AlIn2P2As in P-3m1, trigonal was studied in DFT (r2SCAN), where its volume equals 19.9 Å³/atom.
VHf3Ta2C3 in P3m1, trigonal was studied in BEEF-vdW, where its density of states N(E) averaged over approximately E_F ± 0.2 eV equals 0.770 states/eV per atom.
Within DFT (r2SCAN), orthorhombic LaInO3 in Pnma is found to have an a of 5.950 Å, a lattice parameter b of 8.250 Å, a unit-cell edge length c of 5.735 Å, a D_calc of 7.119 g/cm3, a mean nearest-neighbour (NN) spacing of 2.209 Å and a minimum distance from O to its nearest neighbors of 2.162 Å. Measurements on it find a = 5.722 Å (orthorhombic perovskite, a, setting, on the paper's own axes).
Within DFT-PBEsol, CdNaRbSe2 in I-4m2, tetragonal is found to have a volume of 28.4 Å³/atom.
Within SevenNet-l3i5+D3(BJ) (machine-learned potential), Al2CdZnBr8 in P1, triclinic is found to have a frequency of the lowest Γ-point optical mode (negative values denote imaginary frequencies) of 28.36 cm⁻¹.
TiHfMg2O6 in R3, rhombohedral (ε_[0001] = +0.75%, uniaxial) was studied in SevenNet-0 (machine-learned potential), where its volume equals 11.1 Å³/atom.
Within hybrid DFT (HSE06), AlV4C2P in P-6m2, hexagonal is found to have a volume of 11.2 Å³/atom.
Within WC, Ag3YP in P4mm, tetragonal is found to have a volume of 19.2 Å³/atom.